{"compound": "ordered Si0.5Ge0.5", "space_group": "No. 12", "method": "DFT (PBE)", "remark": "doubtful: it includes the strain energy of another functional's geometry", "ΔEf [eV/atom]": 0.03}
{"compound": "Li2MnTa3O8", "space_group": "No. 160", "method": "DFT (r2SCAN)", "remark": "doubtful: it includes the strain energy of another functional's geometry", "ΔEf [eV/atom]": -2.56}
{"compound": "TiNbCN", "space_group": "No. 123", "method": "PET-OMat-S (machine-learned potential)", "ΔEf [eV/atom]": -1.07}
{"compound": "Ba3SrH6N2Se12", "space_group": "No. 174", "method": "PBE+D3(BJ)", "remark": "doubtful: it includes the strain energy of another functional's geometry", "ΔEf [eV/atom]": -0.48}
{"compound": "In2PBr", "space_group": "No. 31", "system": "two-dimensional crystal, 1 layer thick", "method": "PBE+D3(BJ)", "ΔEf [eV/atom]": -0.30}
{"compound": "ordered InSe0.5S0.5", "space_group": "No. 186", "method": "PBEsol+D3(BJ)", "remark": "doubtful: it includes the strain energy of another functional's geometry", "ΔEf [eV/atom]": -0.50}
{"compound": "B4AlAs5", "space_group": "No. 44", "method": "DFT (PBE)", "ΔEf [eV/atom]": 0.01}
{"compound": "FePTe3", "space_group": "C2/m", "method": "optB86b-vdW", "remark": "doubtful: it includes the strain energy of another functional's geometry", "ΔEf [eV/atom]": -0.01}
{"compound": "Li2La2Ge3", "space_group": "No. 63", "method": "PET-MAD-S 1.6 (machine-learned potential)", "ΔEf [eV/atom]": -0.81}
{"compound": "orthorhombic copper diselenide", "method": "DFT (PBE)", "remark": "doubtful: it includes the strain energy of another functional's geometry", "ΔEf [eV/atom]": -0.08, "experiment": "formation enthalpy = -43.1 kJ/mol (powder, 298.15 K, calorimetry)"}
{"compound": "titanium(IV) bromide", "space_group": "No. 13", "method": "vdW-DF-cx", "ΔEf [eV/atom]": -1.61, "experiment": "TiBr4 (Pa-3): formation enthalpy = -616.7 kJ/mol, or -1.278 eV/atom (298 K)"}
{"compound": "ordered AlP0.2As0.8", "space_group": "No. 160", "method": "DFT (r2SCAN)", "remark": "doubtful: it includes the strain energy of another functional's geometry", "ΔEf [eV/atom]": -0.65}
{"compound": "Ca2HfRuO6", "space_group": "No. 87", "method": "PBE+rVV10L", "ΔEf [eV/atom]": -2.64}
{"compound": "ordered Hf0.5Zr0.5Si", "space_group": "No. 11", "method": "optB88-vdW", "remark": "doubtful: it includes the strain energy of another functional's geometry", "ΔEf [eV/atom]": -0.80}
{"compound": "Sr2ZrSnO6", "space_group": "No. 225", "method": "DFT (PBEsol)", "ΔEf [eV/atom]": -2.86}
{"compound": "Mg3NiF8", "space_group": "No. 10", "method": "WC", "remark": "doubtful: it includes the strain energy of another functional's geometry", "ΔEf [eV/atom]": -3.05}